First-principles data

formula, symmetry, case, method, remark, result, measured
BeO2Zn, No. 156, -0.5% axial strain in the [1-100] direction, DFT-PBE, -, lattice constant a 2.962 Å; lattice constant c 5.017 Å; density 4.619 g/cm³; mean distance to the nearest neighbour 1.729 Å; shortest distance from Zn to its first shell of neighbours 1.945 Å; longest distance from Zn to its first shell of neighbours 1.970 Å, -
ordered Ga0.125Al0.875N, No. 25, "ε = +1.5% along [001], all other strain components zero", DFT-PBEsol, doubtful, hole mass (harmonic mean over directions) 1.091 m_e, -
ZrTi4N5, R-3m, +0.8% biaxial strain in the (10-10) plane, DFT-PBE, -, calculated band gap 0.00 eV, -
W2S3Se, P3m1, -, DFT-PBE, -, calculated band gap 0.84 eV, -
cubic perovskite cesium tin triiodide, -, "ε = +2.4% along [111], all other strain components zero", DFT-PBEsol, -, "uniaxial stress, positive in tension 0.535 GPa", -
Fe2PtNi, P4mm, "+3% uniaxial strain along [001], other dimensions held", DFT-PBEsol, doubtful, energy relative to the unstrained cell 9.811 meV/atom, -
tetragonal platinum monosulfide, -, ε_biax = -1.5% in the (100) plane, rev-vdW-DF2, without LO-TO splitting, highest zone-center phonon frequency 489 cm-1, -
C2SiZr, No. 156, -, DFT (LDA), -, formation energy -0.02 eV/atom, -
NiW, No. 123, ε_biax = +0.8% in the (001) plane, DFT-PBEsol, -, volume 13.1 Å³/atom, -
Cd2EuNa, No. 123, -, SevenNet-l3i5 (machine-learned potential), -, bulk modulus 15 GPa, -
CoNiO2, No. 12, -, DFT-PBE, doubtful: it includes the strain energy of another functional's geometry, formation energy -0.67 eV/atom, -
chalcostibite copper antimony disulfide, No. 62, ε_biax = +0.8% in the (001) plane, MACE-MPA-0+D3(BJ) (machine-learned potential), -, volume 20.4 Å³/atom, unstrained CuSbS2 (Pnma): volume 20.69 Å³/atom (diffraction)
wurtzite indium(III) nitride, No. 186, "-2.25% (0001) biaxial strain, out-of-plane dimension fixed", GFN1-xTB (tight binding), without LO-TO splitting, highest zone-center phonon frequency 453 cm-1, "InN (F-43m): highest zone-centre phonon 457 cm⁻¹ (film, Raman scattering)"
GeFe2O4, Fd-3m, +2.4% biaxial strain in the (110) plane, MACE-MPA-0 (machine-learned potential), -, "energy relative to the unstrained cell 8.683 meV/atom; mean in-plane stress, positive in tension 5.240 GPa", -
GaO3Y, No. 155, -, DFT-PBEsol, -, volume 12.0 Å³/atom, -
InAlAsP, Pmm2, on the lattice of InGaAsP, PET-OMat-S (machine-learned potential), -, shear modulus (Hill average) 34.27 GPa; Young's modulus (Hill average) 86.43 GPa, -